At the r²SCAN+U level, MgMnTi2O6 [R3] (at 300 K) shows an intragrain lattice thermal conductivity along a for a grain size of 100 nm of 5.4 W m-1 K-1, an intragrain lattice thermal conductivity along b for a grain size of 100 nm of 5.4 W m-1 K-1 and a lattice thermal conductivity along the c axis within a single 100 nm grain of 4.6 W m-1 K-1.

According to r²SCAN+rVV10, hexagonal Rb3Sb (remark: has imaginary modes) has a minimum phonon frequency (negative if imaginary) of -13 cm-1, a maximum phonon wavenumber of 109 cm-1 and an ωLO,max at Γ of 109 cm-1.

At the HSE06 + SOC level, MoSBr [F-43m] shows a σ/τ (undoped, 900 K) of 0.00054 ×10¹⁸ per Ω m s.

At the DFT-r2SCAN level, MgAl2GeN4 [I-42m] (at 600 K) shows a cutoff frequency for 50% of the phonon heat transport of 136 cm-1 and a cutoff frequency for 90% of the phonon heat transport of 343 cm-1.

At the DFT-HSE06 level, GeS [Cmcm] shows an ε∞ of 16.9, a refractive index n of 4.11, a Δn of 1.543, a reflectivity below the band gap of 0.370 and an electronic polarizability αe of 8.05 Å³ per formula unit. In experiments on GeS (Pnma), the electronic permittivity is 14.8 (along c) and the refractive index is 3.5 (single crystal, 298 K, zero-frequency limit, electronic part only).

At the DFT-r2SCAN level, La3O3S [R-3] (at 600 K) shows a force from third-order IFCs as % of that from second-order IFCs at classical thermal displacements of 22, a Γ_4ph as a percentage of Γ_total for heat-carrying phonons of 6 and a 100 × κC/(κP + κC) of 8.

According to r²SCAN+U, MgFeCrO4 [P4_122] has a mean on-site interatomic force constant (IFC) for Mg of 194 N/m, a mean on-site interatomic force constant (IFC) for Fe of 244 N/m, a mean on-site interatomic force constant (IFC) for Cr of 368 N/m and a mean on-site interatomic force constant (IFC) for O of 219 N/m.

At the r²SCAN and r²SCAN+rVV10 level, Ba3B2S6 [C2/c] shows an εs of 9.

According to DFT-r2SCAN, Ag2CdSiSe2S2 [Fmm2] has an rms vibrational amplitude of silver along a single axis at T = 298 K of 0.200 Å, an rms vibrational amplitude of cadmium along a single axis at T = 298 K of 0.150 Å, an rms vibrational amplitude of silicon along a single axis at T = 298 K of 0.106 Å, an rms vibrational amplitude of selenium along a single axis at T = 298 K of 0.137 Å and an rms vibrational amplitude of sulfur along a single axis at T = 298 K of 0.131 Å.

According to r²SCAN + SOC, n-type conduction in ZnInGaO4 [Cmcm] has a thermoelectric power (TEP) at 300 K with doping of 1e+18 per cubic centimetre of -300 uV/K, a thermoelectric power (TEP) at 300 K with doping of 1e+19 per cubic centimetre of -126 uV/K and a thermoelectric power (TEP) at 300 K with doping of 1e+20 per cubic centimetre of -33 uV/K.

According to DFT-r2SCAN, Pb2(BO3)Br [P321] has a 298 K rms displacement ⟨u_c²⟩^(1/2) of bromine atoms of 0.150 Å and a u_rms of Br perpendicular to c at 298 K of 0.186 Å.

At the DFT-r2SCAN level, InAsO4·H2O [P-1] shows a calculated energy gap of 3.2 eV.

According to r²SCAN+rVV10, SrGa2Te4 [I422] has a NLO coefficient d_powder of 0.00 pm/V and a max. d_SHG (all polarizations parallel) of 0.00 pm/V.

At the r²SCAN + SOC level, holes in BiTaO4 [Pnc2] shows a thermoelectric power (TEP) at 900 K with doping of 1e+18 per cubic centimetre of 817 uV/K, a thermoelectric power (TEP) at 900 K with doping of 1e+19 per cubic centimetre of 619 uV/K, a thermoelectric power (TEP) at 900 K with doping of 1e+20 per cubic centimetre of 421 uV/K and a thermoelectric power (TEP) at 900 K with doping of 1e+21 per cubic centimetre of 226 uV/K.

According to DFT-r2SCAN, TbAl3(BO3)4 [R32] has a frequency of the strongest IR mode of 1256 cm-1, a band strength A of the most intense IR absorption of 4903 km/mol, a sum of IR intensities of 17855 km/mol and a highest LO frequency of the IR-active modes of 1469 cm-1.

According to r²SCAN + SOC, Ba2AgBi [Fm-3m] (remark: The undoped crystal's own electrons and holes change the coefficient by 10 μV/K or more up to 10¹⁸ per cm³ at 300 K, up to 10¹⁹ at 600 K and up to 10²⁰ at 900 K, and the second set's often at heavier doping and lower temperature too. Those values, of which some even have their sign reversed, hang on the gap, and on giving electrons and holes the same relaxation time. r2SCAN usually makes a gap too narrow. HSE06 gives these bands a gap of 0.23 eV) has a σ/τ (undoped, 300 K) of 0.086 ×10¹⁸ per Ω m s, a σ/τ (undoped, 600 K) of 2.0 ×10¹⁸ per Ω m s and a σ/τ (undoped, 900 K) of 7.2 ×10¹⁸ per Ω m s.